rev-vdW-DF2 predicts that HfTa2VC2 (Pm, No. 6) (remark: doubtful: it includes the strain energy of another functional's geometry) has an enthalpy of formation of -0.6 eV atom⁻¹.
r²SCAN gives CdHg4Zn3Te8 (R3m, No. 160) a length of lattice vector a of 4.519 Å, a lattice parameter c of 89.04 Å, a theoretical density of 6.744 g/cm³ and a mean nearest-neighbour (NN) spacing of 2.741 Å.
HSE06 predicts that Hf4RhZn (P4/mmm, No. 123) (+3% biaxial strain in the (001) plane) has a volume of 20 A^3/atom.
AM05 gives YCu2As2 (P-3m1, No. 164) an enthalpy of formation of -0.6 eV atom⁻¹.
PBEsol gives Mg3Zn3S2Te3Se (Cm, No. 8) a me* of 0.16 m0.
HSE06 predicts that AgAu2TeSe3I (Cm) (+3% uniaxial strain along [001]) has a calculated E_gap of 1.5 eV.
LDA predicts that Sc3GaO (Pm-3m) has an enthalpy of formation of -1.8 eV atom⁻¹.
PBEsol predicts that Ti4O (Pm-3m, No. 221) (on the lattice of Zr4O) has a DOS near EF (about ±0.2 eV) of 1.087 states/eV per atom, a Drude plasma energy ħω_p averaged over directions of 3.142 eV and a ⟨ρλ⟩ (orientational average) of 13.52 10⁻¹⁶ Ω m².
In the lab, unstrained Mg2Si (Fm-3m) shows a volume of 21.34 Å³/atom (diffraction). TM gives Mg2Si (Fm-3m) (+1% biaxial strain in the (111) plane) a volume of 21 A^3/atom.
HSE06 predicts that WAg5 (R32, No. 155) (remark: without LO-TO splitting) has an ω_max(Γ) of 168 1/cm.
HSE06 gives PtNi4 (I4/m) (remark: doubtful: it relaxed to a cell whose proportions differ from the given one's by over 8%) a DOS near EF (about ±0.4 eV) of 0.393 states/eV per atom, a spin polarisation in the vicinity of the Fermi level of -42.75 % and a highest spin moment of any atom of 0.988 μB.
r²SCAN predicts that SnSi7 (I-42m) (-3% biaxial strain in the (001) plane) has a lattice strain perpendicular to the (001) planes of 2.267 %.
LDA predicts that HgF (I4/mmm, No. 139) has a calculated minimum direct band gap of 2.471 eV.
r²SCAN+D3(BJ) gives BeZn3Se4 (P-4m2, No. 115) an enthalpy of formation of -0.8 eV atom⁻¹.
PBEsol gives Co2CuSn (P4/mmm, No. 123) a volume of 13 A^3/atom.
In experiments on unstrained SiP (Cmc21), the highest zone-centre phonon is 554 cm⁻¹ (polarised Raman). r²SCAN+D3(BJ) predicts that SiP (C2/m, No. 12) (+1.5% uniaxial strain along [010]) (remark: without LO-TO splitting) has an ω_max(Γ) of 553 1/cm.
HSE03 predicts that LaOsSi3 (Fmm2) has a DOS near EF (about ±0.4 eV) of 0.303 states/eV per atom.
MGGAC gives Hf2PbGeO8 (Cmmm, No. 65) a me* of 0.33 m0.
PBEsol predicts that CaMg3H4N4 (P2, No. 3) has a length of lattice vector a of 4.769 Å, a length of lattice vector b of 4.530 Å, a lattice parameter c of 5.785 Å, a theoretical density of 2.302 g/cm³, a mean nearest-neighbour (NN) spacing of 1.429 Å and an interaxial angle β in the conventional cell of 92.87 degrees.
HISS predicts that MnPd5 (P-62m, No. 189) (remark: not the ground state) has a softest optical mode frequency at q = 0 (negative if unstable) of 77.05 1/cm.
r²SCAN gives TiCo2Pt (P4/mmm, No. 123) (-2.25% biaxial strain in the (001) plane) (remark: doubtful) a volume of 13 A^3/atom.
PBEsol predicts that BAl4As4Sb (I-4m2, No. 119) (+3% shear strain between [100] and [001]) has a total energy per atom referenced to zero strain of 2.988 meV per atom and a τ of 1.449 GPa.
PET-OMat-S (machine-learned potential) predicts that RbK3Na4S4 (I4mm, No. 107) (+5.4% shear strain between [100] and [001]) has a total energy per atom referenced to zero strain of 2.928 meV per atom and a τ of 0.637 GPa.
r²SCAN predicts that Au3Ag2In (P-6m2, No. 187) (+0.75% shear strain between [11-20] and [0001]) has a DOS near EF (about ±0.2 eV) of 0.265 states/eV per atom, a total energy per atom referenced to zero strain of 0.128 meV per atom and a τ of 0.260 GPa.
PET-OMat-S+D3(BJ) (machine-learned potential) gives BiSb3S4Te2 (Cm, No. 8) an enthalpy of formation of -0.3 eV atom⁻¹.
PBEsol gives Cs2TeO4 (I4/mmm) (on the lattice of Rb2TeO4) (remark: doubtful: two programs disagree under PBEsol) a calculated E_gap of 1.1 eV.
SevenNet-0 (machine-learned potential) gives Nb2Cu3 (Immm, No. 71) a compression modulus of 151 GPa.
HSE06 gives NaAgAl2S4 (I-4, No. 82) (-1% biaxial strain in the (001) plane) a softest optical mode frequency at q = 0 (negative if unstable) of 60.84 1/cm.
HSE06 gives In2Te5 (I4/m) a calculated minimum direct band gap of 1.730 eV.
r²SCAN predicts that SrTiIr (P4/nmm) has a theoretical density of 7.037 g/cm³, a mean nearest-neighbour (NN) spacing of 2.798 Å, a length of lattice vector a of 4.268 Å, a lattice parameter c of 8.489 Å and a ⟨d⟩ from the Ti site to its 4 NNs of 2.523 Å.
PBEsol gives Hf2WAu (Cmmm, No. 65) a volume of 18 A^3/atom.
HSE06 gives NaYAs2O7 (C2, No. 5) (-2% uniaxial strain along [100]) a calculated E_gap of 5.9 eV.